Simulation summary

Within WC, KLiO (No. 216) is found to have a volume of 16.1 Å³/atom. Within HSE06@PBE, Sr2OI2 (No. 72) is found to have a theoretical lowest direct bandgap of 4.396 eV. Within PBE, LaHfNO2 (No. 51) is found to have a hole effective mass (harmonic mean over directions) of 0.620 m_0. FePd2Pt (No. 69) (spin-polarized, FM) was studied in PBE, where its magnetic moment per atom equals 1.00 μ_B/atom. KSrHfBiO6 (No. 131) was studied in PBEsol (remark: doubtful), where its effective mass of electrons equals 0.30 m_0. galena (PbS) was studied in r²SCAN, where its volume equals 26.4 Å³/atom. When it is measured, the volume is 25.98 Å³/atom (200 K, diffraction). Within WC, RuSi (No. 198) (lattice parameters set to FeSi values) is found to have a theoretical band gap of 0.20 eV. PbSiC2 (Pmm2) was studied in PBEsol (remark: doubtful: it includes the strain energy of another functional's geometry), where its formation energy equals 0.88 eV/atom. Within PBE+U, KNiP3O9 (No. 146) is found to have a magnetic moment per atom of 0.14 μ_B/atom. Within PBEsol, ordered NbAs0.5P0.5 (No. 8) is found to have a volume of 16.4 Å³/atom. Bi2ScAlO6 (No. 123) was studied in HSEsol, where its theoretical band gap equals 1.94 eV. Within PBEsol, BaSr2Hf3O9 (P-3m1) (remark: doubtful) is found to have a hole effective mass (harmonic mean over directions) of 1.209 m_0. Li3Fe3PdO8 (No. 166) (+0.8% (0001) biaxial strain) was studied in r²SCAN, where its magnetic moment per atom equals 1.00 μ_B/atom. ScZnTlC2 (No. 115) was studied in PBEsol, where its volumetric mass density equals 6.987 g cm⁻³, its average nearest-neighbor distance ⟨d_NN⟩ equals 2.265 angstrom, its unit-cell edge length a equals 3.850 angstrom, its unit-cell parameter c equals 5.431 angstrom and its average distance from the Tl site to its 6 nearest neighbors equals 2.599 angstrom. Within PBEsol, hcp Ru (+1.5% (10-10) biaxial strain) is found to have a volume of 13.6 Å³/atom. As measured, unstrained Ru (P63/mmc) has a volume of 13.55 Å³/atom (diffraction). InAl5As6 (P3m1) (+2.4% shear strain between [1-100] and [11-20]) was studied in HSE06@PBE, where its theoretical lowest direct bandgap equals 1.737 eV.